First-principles data

K2PbHfO4 (P-3m1, no. 164) was studied in DFT (r2SCAN), where its formation energy per atom equals -1.7 eV per atom. Within PBE+U, EuNi2PbSn3 (Pnma, no. 62) is found to have a mean atomic volume of 22 Å³ per atom. Within PET-OMat-S (machine-learned potential), a nanosheet of YLuCl6 (both in-plane lattice constants changed by +3%) (remark: without LO-TO splitting) is found to have an ω_max(Γ) of 267 1/cm. SnPtS4 (P3m1, no. 156) (uniaxially strained by -2.4% along [11-20], zero transverse strain) was studied in HSE06@PBE, where its computed energy band gap equals 1.4 eV. Within PET-OMAD-S (machine-learned potential), half-Heusler YNiBi (F-43m) (-1.5% biaxial strain in the (001) plane) is found to have a mean atomic volume of 21 Å³ per atom. Within DFT-LDA, VPtTe4 (C2/m) (-1.5% uniaxial strain along [001]) is found to have a computed energy band gap of 0.0 eV. CrNbO4 (I41md) was studied in DFT (PBE), where its computed energy band gap equals 0.9 eV. As measured, CrNbO4 (alloy, P42/mnm) has a band gap of 2.39 eV (UV-vis diffuse reflectance). YMn6NiO12 (C2/m, no. 12) was studied in DFT (r2SCAN), where its maximum site-projected spin moment equals 3.930 μB.